At the MACE-MPA-0+D3(BJ) (machine-learned potential) level, Sn2O3 in C2/m (-2% biaxial strain in the (001) plane) shows a volume of 14.6 Å3/atom. According to MACE-MPA-0+D3(BJ) (machine-learned potential), alpha-elemental nitrogen in Pa-3, #205 (at 3 GPa) (remark: without LO-TO splitting) has an ω_max(Γ) of 2431 cm^-1. Experimentally, N2 (Pa-3) at ambient pressure has a highest zone-centre phonon of 2328 cm⁻¹ (Raman). According to PBEsol+DMFT, TiAuGa in F-43m, #216 ((001) in-plane biaxial strain of -1.2%) has a maximum long-time d-shell magnetic moment in the paramagnetic phase of 0.025 μ_B and a largest instantaneous d-shell magnetic moment of 1.626 μ_B. According to r2SCAN+rVV10, Sr2CdSb2 in Cmc21, #36 has a computed smallest valence-to-conduction band gap at the same k-point of 1.016 eV. According to HSE06, trigonal AgC2N3 in P3121 (+3% uniaxial strain along [1-100], other dimensions held) has a computed smallest valence-to-conduction band gap at the same k-point of 4.740 eV. According to r2SCAN, MoRu2Ni in P-6m2 (at 6 GPa) has a resistivity–mean free path product in the basal plane of 5.361 10⁻¹⁶ Ω m² and a ρ0 × λ (∥ c) of 6.444 10⁻¹⁶ Ω m². According to r2SCAN, andalusite (Al2SiO5) has a heat of formation of -3.21 eV per atom. In the lab, Al2SiO5 (Pnnm) shows a formation enthalpy of -3.3579 eV/atom (andalusite, 298 K, calorimetry). At the PBEsol level, K2CaCdSb2 in P-4m2, #115 (+1.2% [100] uniaxial strain) shows a lowest q = 0 optical phonon frequency ν_opt (minus sign if imaginary) of 70.47 cm^-1.